Simulation summary

r2SCAN+rVV10 predicts that Zn2Mg3Te5 (I-4m2, no. 119) has a ΔH_f of -0.81 eV per atom.

rMS-RPBEl gives Ge5Si (P21) (remark: doubtful: it includes the strain energy of another functional's geometry) a ΔH_f of 0.17 eV per atom.

DFT (r2SCAN) predicts that BeAg2SnTeSe3 (P1) has a ΔH_f of -0.39 eV per atom.

DFT (PBEsol) gives Heusler SnPd2Ti (Fm-3m, no. 225) a ΔH_f of -0.64 eV per atom.

DFT-LDA gives Zn3BeSeTe3 (Cm, no. 8) (remark: doubtful: it includes the strain energy of another functional's geometry) a ΔH_f of -0.40 eV per atom.

DFT (PBEsol) predicts that SrCa3Cu2 (P4mm) has a ΔH_f of 0.01 eV per atom.

WC gives Al2AuCuO4 (P-6m2, no. 187) (1 + 1 superlattice) a ΔH_f of -2.01 eV per atom.

DFT (r2SCAN) gives Ru3Ni2 (Cmmm) a ΔH_f of 0.18 eV per atom.

DFT-LDA predicts that ScPdGa (Cmcm) has a ΔH_f of -0.84 eV per atom.

DFT (PBEsol) predicts that monoclinic HfO2 (P21/c) has a ΔH_f of -3.57 eV per atom. In experiments on it, the formation enthalpy is -1145 kJ/mol (298 K, Barin thermochemical tables).

hybrid DFT (HSE06) predicts that Ag4CoFePd6 (I4/mmm, no. 139) (remark: not the ground state) has a ΔH_f of -0.24 eV per atom.

MACE-MPA-0 (machine-learned potential) predicts that InCuTiZr (P4mm, no. 99) has a ΔH_f of -0.16 eV per atom.

DFT (PBEsol) predicts that ZrRuCoAl (F-43m) has a ΔH_f of -0.62 eV per atom.

OFR2 predicts that Ga2CaSiP2N2 (Fmm2, no. 42) has a ΔH_f of -0.57 eV per atom.

DFT (r2SCAN) predicts that Cu9Sn2Rh (Immm) has a ΔH_f of 0.05 eV per atom.

MS1 gives In5Al3Ni4 (P-43m, no. 215) a ΔH_f of -0.23 eV per atom.